Calculated properties

Formula	Symmetry	Case	Method	Remark	Result	measured
rhombohedral AlCdSbTe	R3m, no. 160	on the lattice of CdAlBiTe	PBEsol+D3(BJ)	-	calculated smallest direct gap 0.635 eV	-
rhombohedral HgSnCs2Br6	R-3, no. 148	+3.6% biaxial strain in the (0001) plane, other dimensions held	vdW-DF	-	energy relative to the unstrained cell 17.58 meV/atom; mean in-plane stress, positive in tension 1.875 GPa	-
NaLi2AgI4	I-42m	-	HSE06 hybrid DFT	-	calculated band gap 4.23 eV	-
monoclinic InTlCaBr2Cl2	Cm, no. 8	-	DFT (PBEsol)	-	mean electron effective mass 0.56 electron masses	-
rhombohedral InK2CsCl6	R-3, no. 148	-	DFT (PBEsol)	-	elastic constant C44 6.11 GPa; highest zone-centre vibration of the computed cell 264.3 cm⁻¹; energy of mixing from K3InCl6 and Cs3InCl6 in the R-3 structure 10.93 meV/atom; Poisson's ratio (Hill average) 0.334; longitudinal speed of sound in a polycrystal 2.998 km/s; transverse speed of sound in a polycrystal 1.498 km/s	-
cubic LaOF	F-43m, no. 216	-	optB88-vdW	-	lowest optical phonon at the zone centre (negative if imaginary) 249.8 cm⁻¹	-
monoclinic Mn4SSe3	Cm, no. 8	-	r2SCAN+rVV10	not the ground state	net magnetic moment 2.50 μB per atom	-
wurtzite InN	P63mc	-	PET-MAD-S 1.6 (machine-learned potential)	-	volume 15.5 Å³ per atom	volume 15.39 Å³/atom (diffraction)